* copper(II) selenide (CuSe) in No. 59: rVV10 (remark: without LO-TO splitting) highest optical phonon frequency at Γ 228 cm⁻¹; vs lab value: CuSe (hexagonal CuSe, P63/mmc): highest zone-centre phonon = 262 cm⁻¹ (powder, micro-Raman spectroscopy)
* face-centered cubic silver, (110)-plane biaxial strain: +1.5%, cell clamped out of plane: PET-OMAD-S (machine-learned potential) E_strain 5.423 meV/atom, mean in-plane stress (negative in compression) 3.422 GPa
* Ge3Sn2SeTe4 in No. 107: PBE0-1/3+SOC (remark: doubtful) calculated direct gap Eg,dir 0.984 eV
* ZrInZn2 in No. 119: MACE-MPA-0 (machine-learned potential) B0 78 GPa
* La2GaAl2Ge in No. 187: HSE06 volume per atom 24 Å³/atom
* Li2Ga2SeS3 in No. 5: SevenNet-l3i5+D3(BJ) (machine-learned potential) volume per atom 20 Å³/atom
* CsGeSb in No. 156: BEEF-vdW (remark: without LO-TO splitting) highest optical phonon frequency at Γ 194 cm⁻¹
* Lu2BiAsO8 in No. 5: r2SCAN+rVV10 calculated direct gap Eg,dir 1.937 eV
* lead dioxide (PbO2) in No. 87: r2SCAN lowest zone-center optical phonon frequency (negative if imaginary) 48.03 cm⁻¹
* CdY2Ag in No. 123: PBEsol B0 69 GPa
* Pb3SnO6 in No. 148: r2SCAN (remark: without LO-TO splitting) highest optical phonon frequency at Γ 667 cm⁻¹
* CaSnN2 in No. 129: PET-MAD-S 1.6 (machine-learned potential) ΔHf -0.5 eV per atom
* HfTiGe in Ima2: PET-OMat-S (machine-learned potential) volume per atom 18 Å³/atom
* H4SnNBr3 in R3: MACE-MPA-0 (machine-learned potential) volume per atom 23 Å³/atom
* Mg3Rh2CuIn3 in No. 189: PET-OMat-S (machine-learned potential) B0 84 GPa
* GeSi4 in No. 119, under an applied pressure of 0.5 GPa: SCAN volume per atom 20 Å³/atom
* chromium ditelluride (CrTe2) in No. 205: TM calculated band-gap energy 0.0 eV
* AlInGa4P2As4 in No. 21: PET-OMat-S+D3(BJ) (machine-learned potential) volume per atom 23 Å³/atom
* Ti3S2Se4 in No. 156: r2SCAN calculated band-gap energy 0.0 eV
* MnFe2Pd3 in P4/mmm: LDA (remark: not the ground state) density of states N(E) averaged over approximately EF ± 0.2 eV 0.784 states/eV per atom, DOS spin polarization near EF -55.72 %, maximum local spin moment 3.552 Bohr magnetons
* GaAl2B2As5 in No. 160: sX-LDA calculated direct gap Eg,dir 0.693 eV
* GeO in Imm2, at 2 GPa: rVV10 (remark: without LO-TO splitting) highest optical phonon frequency at Γ 534 cm⁻¹
* B3AlSb4 in Pm: r2SCAN lowest zone-center optical phonon frequency (negative if imaginary) 18.30 cm⁻¹
* Mg3RhAg2 in No. 123: PBEsol lowest zone-center optical phonon frequency (negative if imaginary) 79.28 cm⁻¹, 300 K lattice-scattering resistivity in the basal plane 5.709 μΩ-cm, e-ph resistivity at 300 K (I ∥ c) 5.080 μΩ-cm, dimensionless electron–phonon coupling λel-ph 0.180, electron mean free path at 300 K 23.46 nm